[DFT-HSE06] D022 vanadium trialuminide, Al-site Mn (site 1 of 2), with 3.7% manganese: spin polarization near EF = -62.28 %, total magnetic moment per cell = 6.425 μ_B, largest on-site spin moment = 4.080 μ_B
[DFT-PBEsol] LaMnFeSi2 (I-4m2), (100) surface, 4.0 Å film: spin polarization near EF = -21.86 %, largest on-site spin moment = 2.888 μ_B
[DFT-PBEsol] Cu3Nb2O8 (P-1), Nb-site As, 1/4 substitution (remark: not the ground state): spin polarization near EF = -5.91 %, largest on-site spin moment = 0.577 μ_B
[DFT-HSE06] EuIn4, (110) film, ca. 9 Å thick, outermost indium exchanged for magnesium: spin polarization near EF = 5.12 %, largest on-site spin moment = 7.027 μ_B
[r2SCAN+D3(BJ)] VSnS2Se2 (Pm), sheet, 2 layers (remark: doubtful): spin polarization near EF = 65.27 %
[DFT-PBEsol] UPtGa5 (P4/mmm) (remark: not the ground state; doubtful): spin polarization near EF = 38.35 %, largest on-site spin moment = 0.806 μ_B [measured: ordered moment 0.25 μB (tetragonal, for U)]
[DFT-HSE06] USn3 (Pm-3m) (remark: not the ground state; doubtful): spin polarization near EF = 12.59 %, largest on-site spin moment = 2.458 μ_B
[OFR2] LiSr4Fe3O12 (Im-3m) (remark: doubtful): spin polarization near EF = -18.31 %